According to r2SCAN, c-boron phosphide has a K0 of 169 GPa. In experiments on it, the bulk modulus is 175 GPa (polycrystal, 298 K). At the r²SCAN+rVV10 level, SrBr₂·H₂O [Pnma] shows a K0 of 32 GPa. According to r2SCAN, Au₂BaO₄ [I4₁/a] has a K0 of 104 GPa. According to r2SCAN, Co2Ni3B4 [Immm] has a K0 of 242 GPa. At the r²SCAN+rVV10 level, dicesium disulfide [Pbam] shows a K0 of 18 GPa. At the vdW-DF-cx level, Tl3(BH4)Cl2 [P3m1] shows a K0 of 18 GPa. At the r2SCAN level, GaIrMn [I-4m2] shows a K0 of 137 GPa. According to r2SCAN, F₈Li₂PbZr [I-4] has a K0 of 75 GPa. At the r2SCAN level, CsO₂Y [P6₃/mmc] shows a K0 of 86 GPa. According to r2SCAN, C₄ErNb₃ [P2/c] has a K0 of 261 GPa. According to r²SCAN+rVV10, rhombohedral BaTiO3 [R3m] has a K0 of 124 GPa. In the lab, it shows a bulk modulus of 124 GPa (rhombohedral perovskite, 175 K, high-pressure neutron powder diffraction). According to r2SCAN, B₂Co₃Gd [P6/mmm] has a K0 of 205 GPa.